Calculated properties

monoclinic Ga6TeSe5 [No. 8]; SevenNet-l3i5+D3(BJ) (machine-learned potential); formation energy per atom: -0.5 eV per atom
Fe2STe [P21/m], sheet, 1 layer; WC (remark: doubtful: it includes the strain energy of another functional's geometry); formation energy per atom: -0.2 eV per atom
monoclinic Y2Re4Si2BC [No. 12]; PBEsol; formation energy per atom: -0.5 eV per atom
rhombohedral InGaSbAs [No. 160]; vdW-DF2 (remark: doubtful: it includes the strain energy of another functional's geometry); formation energy per atom: -0.1 eV per atom
Ti3Mo3Ga4 [Amm2]; PBEsol; formation energy per atom: -0.3 eV per atom
monoclinic Cs3K9In2As6 [No. 6]; PET-OMat-S (machine-learned potential); formation energy per atom: -0.4 eV per atom
TaTe2 [P63mc]; PBE+D3(BJ); formation energy per atom: -0.3 eV per atom
rhombohedral CsNbF6 [No. 148]; PBEsol; formation energy per atom: -3.2 eV per atom
trigonal In6Ga6Te2SSe9 [No. 157]; PBE+D3(BJ); formation energy per atom: -0.4 eV per atom
antifluorite Mg2Sn [No. 225]; r2SCAN+rVV10 (remark: doubtful: it includes the strain energy of another functional's geometry); formation energy per atom: -0.2 eV per atom; vs experimental value: formation enthalpy -78.4 kJ/mol
rhombohedral Ni3S2; PBE (remark: doubtful: it includes the strain energy of another functional's geometry); formation energy per atom: -0.3 eV per atom; vs experimental value: formation enthalpy -210 kJ/mol
Sr4Li4AlSn3 [P3m1]; PBEsol; formation energy per atom: -0.5 eV per atom
orthorhombic WRuO4 [No. 65]; r²SCAN (remark: doubtful: it includes the strain energy of another functional's geometry); formation energy per atom: -1.7 eV per atom
orthorhombic TiPtCuAl3 [No. 38]; PBE; formation energy per atom: -0.6 eV per atom
tetragonal Hf2TiC3 [No. 139]; r²SCAN; formation energy per atom: -1.1 eV per atom
monoclinic MoWO4Cl4 [No. 6]; LDA (remark: doubtful: it includes the strain energy of another functional's geometry); formation energy per atom: -1.8 eV per atom
rhombohedral CdZnSn2O6 [No. 146]; PBE; formation energy per atom: -1.4 eV per atom
tetragonal WO3 [No. 129]; PBEsol; formation energy per atom: -2.2 eV per atom; vs experimental value: WO3 (P21/c): formation enthalpy -843.4 kJ/mol
rhombohedral Sn3Si4Ge7 [No. 160]; RPBE; formation energy per atom: 0.1 eV per atom
BaNCSCl [P21/m]; rev-vdW-DF2; formation energy per atom: -1.3 eV per atom
orthorhombic Hg2ZnS3 [No. 44]; PBEsol (remark: doubtful: it includes the strain energy of another functional's geometry); formation energy per atom: -0.4 eV per atom
monoclinic W2MoSi3Ge3 [No. 5]; PET-MAD-S 1.6+D3(BJ) (machine-learned potential); formation energy per atom: -0.1 eV per atom
cubic Sr2SnTiO6 [No. 225]; SevenNet-0+D3(BJ) (machine-learned potential); formation energy per atom: -2.8 eV per atom
monoclinic Ga3AlInAsSb4 [No. 8]; PBEsol; formation energy per atom: -0.1 eV per atom
orthorhombic Nb3WSi8 [No. 71]; r2SCAN+SOC (remark: doubtful: it includes the strain energy of another functional's geometry); formation energy per atom: -0.4 eV per atom
Rb2AgInBr5Cl [I4mm]; revPBE+D3(BJ); formation energy per atom: -1.4 eV per atom
triclinic Li6Sb2Se5S [No. 1]; PBEsol; formation energy per atom: -0.9 eV per atom
Al4PAsSb2 [Cm]; MS2 (remark: doubtful: it includes the strain energy of another functional's geometry); formation energy per atom: -0.4 eV per atom
hexagonal Ru3Ga [No. 194]; RPBE (remark: doubtful: it includes the strain energy of another functional's geometry); formation energy per atom: 0.1 eV per atom
HfTiCSi [Pmn21]; PBEsol; formation energy per atom: -0.6 eV per atom
Ag2TaNbO6 [R-3]; PBEsol; formation energy per atom: -2.0 eV per atom
Pb2MoO5 [C2/m]; PBE; formation energy per atom: -1.7 eV per atom; vs experimental value: formation enthalpy -1274 kJ/mol (298.15 K, solution calorimetry)